When monoclinic Hf2CoAs (P21/m) is calculated with r2SCAN, the volume is 17.1 A^3/atom.
When the (100) surface plane of monoclinic CaFeO(AsO4) (C2/c) is calculated with r2SCAN+U, the IP is 6.45 eV.
When C40 TaSi2 (P6422) is calculated with r2SCAN, the magnetic moment per atom is 0.00 μ_B/atom.
We ran HSE06 on Cd2Sn2SbP3 (C2) and found that its enthalpy of formation is -0.12 eV per atom.
When triclinic Yb2Te5O13 (P-1) is calculated with r2SCAN+D4, the computed energy gap is 0.55 eV.
When L12 ScPt3 (Pm-3m) is calculated with r2SCAN with the RPA's correction, the average vacancy-set energy with RPA correction is 2.11 eV.
When the (001) surface of Mo5GeB2 (I4/mcm) is calculated with the study of adsorption in HSE06 (starting from r2SCAN's structures), the CO adsorption energy (HSE06) is -2.468 eV.
Experimentally, Sr2MnO4 (I4/mmm) has a volume of 12.80 Å³/atom (diffraction). We ran r2SCAN on Sr2MnO4 (I4/mmm) and found that its volume is 12.8 A^3/atom.
When orthorhombic BiGa2Te3 (Immm) is calculated with r2SCAN+rVV10, the modulus of elasticity in shear is 21 GPa and the Young's modulus is 54 GPa.
We ran r2SCAN on the (111) surface of MgPdIn (F-43m) (remark: on the Mg side of (111), with the saddle 0.14 eV below the gas) and found that its r2SCAN H2O(g) dissociative chemisorption barrier is 0.00 eV.
When TaSb3O7 (P21) is calculated with HSE06, the computed energy gap is 3.77 eV.
We ran an estimate of Ce³⁺'s light (r2SCAN+U ΔSCF and a learned potential's force constants) on orthorhombic Gd3AlO6 (Cmc21) and found that its estimated Ce³⁺ Stokes shift is 0.45 eV and its est. emission FWHM per band (Ce³⁺ doublet, 300 K) is 280 meV.
When rhombohedral CuInSn3S8 (R3m) is calculated with r2SCAN+rVV10, the enthalpy of formation is -0.57 eV per atom.
We ran r2SCAN+rVV10 on triclinic IrMoSb4C6O6F26 (P1) and found that its modulus of elasticity in shear is 8 GPa and its Young's modulus is 20 GPa.
We ran HSE06 on monoclinic LaNb(PO4)2(SO4) (Cc) and found that its computed minimum vertical gap between the valence and conduction bands is 4.06 eV.
When rhombohedral FeCo3Ni3 (R3m) is calculated with r2SCAN, the volume is 10.8 A^3/atom.